DFT results

According to r2SCAN, Ga₂PN (C2/m) has a density ρ of 4.896 g/cc, an average nearest-neighbor distance of 1.901 Å, a lattice parameter a of 12.00 Å, a b of 3.520 Å, a c-axis length of 6.023 Å and an angle β between the conventional lattice vectors a and c of 100.6 degrees.
At the PBEsol level, a (110)-oriented NbSb₂ surface (C2/m) (t_film = 10.0 Å) shows an average nearest-neighbor distance of 2.815 Å, a separation of the film's two opposite outermost atomic planes of 9.036 Å and a shortest interatomic contact of 2.747 Å.
According to PBEsol, Bi substituting for S in shandite Rh3Sn2S2 (R-3m) (1 in 8) has a substitutional energy of 1.77 eV.
Measurements on bulk AlAs (F-43m) find a band gap of 2.23 eV (4 K). According to r2SCAN+rVV10, a (110)-oriented AlAs surface (t_film = 4.1 Å) has a calculated bandgap energy of 2.24 eV.
According to PBE, a (112̄0)-oriented HfVN₂ surface (P6̄m2) (t_film = 7.4 Å) has a surface energy σ of 2.01 J/m^2.
According to PBE, CdAl₂O₄ (I4₁/amd) has a lattice parameter a of 5.994 Å and a c-axis length of 8.476 Å.
At the rSCAN level, the Hᵢ⁰ defect in TiMoS₃Se (P3m1) (24 atoms per supercell, pure elements as reference) (remark: doubtful: it includes the strain energy of another functional's geometry) shows a defect formation energy of 0.20 eV.
At the PBEsol level, HfZrN₂ (C2/m) shows an atomic volume of 11.6 A^3/atom.